Crystal; Space group; System; Theory; Remark; Result; experiment
Ru₃IrO₈; C2/m, No. 12; -1.5% equibiaxial strain in (001); PBEsol; -; "average DOS within approximately ±0.4 eV of the Fermi level 0.561 states/eV per atom; ΔE vs. the undeformed cell 4.490 meV/atom; direction-averaged in-plane stress σ_ip (positive for tension) -4.513 GPa"; -
VPtTe4; P2/m; +2% biaxial strain in the (001) plane; vdW-DF-cx; -; net magnetic moment μ 0.3 μB per atom; -
Ti₅Al₂C₃ MAX phase; -; -; r2SCAN; -; average DOS within approximately ±0.2 eV of the Fermi level 0.293 states/eV per atom; -
Ba₂SbI; P4/mmm, No. 123; +2.4% equibiaxial strain in (001); PET-OMAD-S (machine-learned potential); -; "ΔE vs. the undeformed cell 9.381 meV/atom; direction-averaged in-plane stress σ_ip (positive for tension) 1.367 GPa"; -
Hg₃SSeTe; P3m1, No. 156; -; rev-vdW-DF2; doubtful: it includes the strain energy of another functional's geometry; formation energy per atom -0.1 eV per atom; -
WMo3S8; Pm; -; PBE+D3(BJ); -; average S-site bond length (3 nearest neighbors) 2.428 Å; -
NbAg; Pmma, No. 51; -; PBEsol; -; cell volume per atom 17 A^3/atom; -
TiMoN₂; Cc, No. 9; -0.75% equibiaxial strain in (100); r2SCAN; -; "unit cell dimension a 5.789 Å; b lattice parameter 9.949 Å; unit-cell parameter c 5.471 Å; calculated density 7.245 g/cc; mean distance to the closest neighbouring atom 2.125 Å; shortest N nearest-neighbour distance 2.104 Å"; -
rock-salt InAs; Fm-3m; +1.6% biaxial strain in the (111) plane; PBEsol; -; cell volume per atom 23 A^3/atom; unstrained InAs (F-43m): volume = 27.79 Å³/atom (diffraction)
Pd3Ag3Sn2; Pmm2; -; PBEsol; -; cell volume per atom 17 A^3/atom; -
Hf₂S₂SeTe; P3m1, No. 156; -; vdW-DF; -; formation energy per atom -1.2 eV per atom; -
Hf₂TiC₃; P2/m, No. 10; -3.6% equibiaxial strain in (001); WC; doubtful: it includes the strain energy of another functional's geometry; ΔE vs. the undeformed cell 57.16 meV/atom; -
LuAlO₃; R32, No. 155; in the ScAlO₃ lattice; PBE; -; "mean distance to the closest neighbouring atom 1.948 Å; average Lu-site bond length (6 nearest neighbors) 2.171 Å"; -
Ru₂PtAgAl; I4mm, No. 107; in the Ru₂PtCuAl lattice; r2SCAN; -; average DOS within approximately ±0.2 eV of the Fermi level 0.824 states/eV per atom; -
Cu₃CTe; Pmmm, No. 47; -; PBE; -; cell volume per atom 16 A^3/atom; -
Pt₃Pd₃GeSi₂; P-62m, No. 189; -; PET-OMat-S (machine-learned potential); -; cell volume per atom 15 A^3/atom; -
Bi₂Se; P-3m1, No. 164; (0001)-plane biaxial strain: +1%, cell clamped out of plane; r2SCAN+D3(BJ); -; "mean distance to the closest neighbouring atom 3.011 Å; shortest Bi nearest-neighbour distance 2.946 Å; largest Bi–ligand distance in the first coordination shell 3.459 Å"; -
alpha-Ta₂C; -; -; WC; doubtful; mean carrier speed at the Fermi energy 4.016 10⁵ m/s; -
24R-SiC; -; -1.5% equibiaxial strain in (0001); GFN1-xTB (tight binding); -; electron band mass 0.58 m_0; unstrained SiC (alpha, wurtzite, P63mc): electron mass = 0.6 m_e (300 K)
Tb₂Mn₁₁Fe₆; R-3m, No. 166; -; PBE; -; cell volume per atom 13 A^3/atom; -
L10 MnGa; P4/mmm; no spin; PBE; doubtful: it includes the strain energy of another functional's geometry; E − E_FM (FM-initialized reference) 540.6 meV per Mn atom; -
CaNi₄O₈; R-3m, No. 166; -; vdW-DF; doubtful: it includes the strain energy of another functional's geometry; formation energy per atom -1.3 eV per atom; -
KTaO₃; Pm-3m, No. 221; -1.5% uniaxial deformation along [110]; PBEsol; without LO-TO splitting; maximum zone-center phonon frequency (no LO-TO splitting) 557 cm^-1; unstrained KTaO3 (cubic perovskite, Pm-3m): highest zone-centre phonon = 838 cm⁻¹ (295 K, infrared reflectance)
FePtNi₂; P-3m1, No. 164; -; AM05; -; cell volume per atom 12 A^3/atom; -
rhombohedral Sb2Se3; R-3m; -; LDA; -; cell volume per atom 26 A^3/atom; Sb2Se3 (Pnma): volume = 26.92 Å³/atom (diffraction)
LiAsO3; R-3c; -; GLLB-SC; doubtful; reciprocal of the direction-averaged inverse hole effective mass 1.821 m_0; -
KHgSb; P6₃/mmc, No. 194; -; PBEsol; doubtful; "VRH shear modulus G 15.37 GPa; isotropic Young's modulus in the Voigt–Reuss–Hill (VRH) scheme 38.15 GPa; second-order elastic constant C11 80.66 GPa; second-order elastic constant C12 33.17 GPa; second-order elastic constant C13 8.12 GPa; second-order elastic constant C33 20.49 GPa"; -
HfNb₄N₅; I4/mmm, No. 139; at 3 GPa; rVV10; -; average DOS within approximately ±0.2 eV of the Fermi level 0.373 states/eV per atom; -
Na₃YCl₆; Fm-3m, No. 225; -; SCAN; doubtful: it includes the strain energy of another functional's geometry; ΔE relative to P21/c 158.3 meV/atom; -
NbGe; F-43m, No. 216; -; r2SCAN; -; "average DOS within approximately ±0.2 eV of the Fermi level 0.974 states/eV per atom; mean carrier speed at the Fermi energy 3.287 10⁵ m/s"; -
HfTaC₂; P4/mmm, No. 123; -; PBEsol; without LO-TO splitting; maximum zone-center phonon frequency (no LO-TO splitting) 640 cm^-1; -
Ta2W2Se5Te3; P3m1; -; PBE+D3(BJ); -; calculated band-gap energy 0.0 eV; -